Gd2Al3Ge4 in #64 by r²SCAN (remark: the magnetic order is undecided) -> total magnetic moment per atom 0.00 μB/atom
TlAgI2 in #140 by r²SCAN -> E_f -0.54 eV per atom
MnIrAs in #62, double counting: fixed, kelvin: 600 by PBEsol+DMFT at 600 K with a fixed double counting, paramagnetic -> energy gap from paramagnetic DMFT 0.0 eV, largest long-lived local moment of the paramagnet along a single axis from dynamical mean-field theory 3.7 μ_B, maximum root-mean-square z component of the instantaneous local moment in DMFT 3.78 μ_B
Ti2TcCu in #225 by r²SCAN -> mass per unit volume 7.36 g/cm³, crystal binding energy relative to isolated atoms 5.22 eV per atom, DOS at EF 0.98 per eV per atom
Ge4S3Cl2 in #164 by rev-vdW-DF2 -> E_f -0.49 eV per atom
Cr3V16O18F2 in P-1 by r2SCAN+U -> E_f -2.12 eV per atom
MgAl2S4 in Fd-3m by HSE -> theoretical smallest direct gap 3.55 eV, mass per unit volume 2.61 g/cm³, E_compound − E_competing phases 13 meV/atom; vs observed: MgAl2S4 (Pnma): optical gap 4.33 eV (at 13 K, by optical absorption, on a single crystal)
CdP8Te in #3 by r2SCAN+rVV10 -> modulus of elasticity in shear 16 GPa, Young's modulus 41 GPa
Cs2MnS2 in #72 by HSE -> theoretical energy gap 3.54 eV
TlAg2EuTe4 in #99 by r2SCAN+rVV10 -> E_f -0.63 eV per atom
YFeNi4 in #65 by GGA-PBEsol -> volume 13.3 Å3/atom
ThIrAs in #62, spin-paired calculation by GGA-PBE -> mass per unit volume 12.97 g/cm³, crystal binding energy relative to isolated atoms 6.59 eV per atom, DOS at EF 0.24 per eV per atom